K2S2O8 (P-1): theory against experiment

Formation energy
- calculated, vdW-DF-cx: -1.677 eV/atom
- calculated, BEEF-vdW: -1.529 eV/atom
- calculated, HSE06 hybrid DFT: -1.504 eV/atom
- calculated, DFT (PBEsol): -1.587 eV/atom
- calculated, r2SCAN+rVV10: -1.629 eV/atom
- calculated, r2SCAN meta-GGA: -1.589 eV/atom
- experiment: -458.3 kcal/mol, or -1.656 eV/atom (formation enthalpy, triclinic)
- experiment: -1918 kJ/mol, or -1.657 eV/atom (formation enthalpy, triclinic)

Density
- calculated, r2SCAN+rVV10: 2.6 g/cm³
- calculated, r2SCAN meta-GGA: 2.47 g/cm³
- calculated, HSE06 hybrid DFT: 2.29 g/cm³
- experiment: 2477 kg/m³, or 2.477 g/cm³ (triclinic, 298 K)
- experiment: 2480 kg/m³, or 2.48 g/cm³ (298 K)

Volume
- calculated, r2SCAN+rVV10: 14.41 Å³/atom
- calculated, vdW-DF-cx: 14.39 Å³/atom
- calculated, r2SCAN meta-GGA: 15.13 Å³/atom
- calculated, DFT (PBEsol): 15.52 Å³/atom
- calculated, HSE06 hybrid DFT: 16.36 Å³/atom
- calculated, BEEF-vdW: 16.29 Å³/atom
- experiment: 14.60 Å³/atom (diffraction)